First-principles data

formula, space group, system, theory, remark, average volume per atom [Å³/atom], measured
tetragonal CsNa2SbS4, "I-42m, #121", -, PET-OMat-S (machine-learned potential), -, 31, -
orthorhombic MoW3, "Immm, #71", -, SCAN+rVV10, -, 16, -
CsRb4I5, Immm, -, HSE, -, 53, -
rhombohedral ZnAl4P4S, "R3m, #160", -, HSE, -, 20, -
cubic Mo6SiAs, "Pm-3, #200", -, r²SCAN, -, 15, -
LaGa3Al, I4mm, -, WC, -, 20, -
rhombohedral CdNi, "R-3m, #166", -, PET-OMat-S (machine-learned potential), -, 16, "CdNi (Fd-3m): volume = 15.41 Å³/atom (293 K, diffraction)"
trigonal V6CO2, "P-31m, #162", -, r²SCAN, -, 11, -
TiRh2, P63/mmc, -, GGA-PBEsol, -, 14, -
LaCr2Si2C, P4/mmm, -0.5% uniaxial strain along [001], HSE, -, 14, -
alpha-beryllium sulfate, -, at 4.5 gigapascals, AM05, -, 11, BeSO4 (I-4) at ambient pressure: volume = 11.59 Å³/atom (diffraction)
orthorhombic Cd2HgZnSe3S, "Pmm2, #25", -, GGA-PBEsol, -, 26, -
hexagonal germanium carbide (GeC), "P-6m2, #187", (0001) plane strained biaxially by -1%, GFN1-xTB (tight binding), -, 12, -
rhombohedral Nb2Mn3Ge, "R-3m, #166", -, BLYP, -, 14, -
monoclinic PtAgCu2, "P2/m, #10", -, PET-OMat-S (machine-learned potential), -, 14, -
cubic MgHfIrGa, "F-43m, #216", -, r2SCAN+rVV10, -, 16, -
orthorhombic InAlPSb, "Pmm2, #25", -, PET-MAD-S 1.6 (machine-learned potential), -, 27, -
trigonal Fe5Pb, "P-3m1, #164", -, PET-OMat-S (machine-learned potential), -, 14, -
Ti3Pt, Pm-3n, -1% biaxial strain in the (111) plane, MEAM (force field), -, 16, unstrained Ti3Pt (Pm-3n): volume = 15.91 Å³/atom (diffraction)
orthorhombic CeCoGe3, "Fmm2, #42", -, DFT-LDA, -, 17, CeCoGe3 (I4mm): volume = 18.34 Å³/atom (diffraction)
chalcopyrite BeSnP2, -, -, GGA-PBEsol, -, 20, -
tetragonal Cu2GeSiAs4, "I-42m, #121", -, HSE, -, 21, -
cubic FeGaPb, "F-43m, #216", -, GGA-PBEsol, not the ground state, 19, -
orthorhombic Pb2GeSeTe2, "Imm2, #44", -, GGA-PBEsol, -, 29, -
triclinic Sr4Br3ClI4, "P1, #1", -, r2SCAN+rVV10, -, 41, -
monoclinic Na2ThBr5Cl, "Cm, #8", -, HSE06+D3(BJ), -, 31, -
rhombohedral GaAlN2, "R3m, #160", -, DFT-LDA, -, 11, -
monoclinic Y2Sc2SeS3, "Pm, #6", -, HSE, -, 20, -
tetragonal strontium thioaluminate (SrAl2S4), "I422, #97", -, r²SCAN, -, 24, -
monoclinic Sc3BiSeTe5, "Cm, #8", (100) plane strained biaxially by +1%, rVV10, -, 31, -
orthorhombic Ta2NbAu6Ga3, "Cmmm, #65", -, GGA-PBEsol, -, 17, -
TeSe2, C2, -, SevenNet-l3i5+D3(BJ) (machine-learned potential), doubtful: it relaxed to a cell whose proportions differ from the given one's by over 8%, 27, -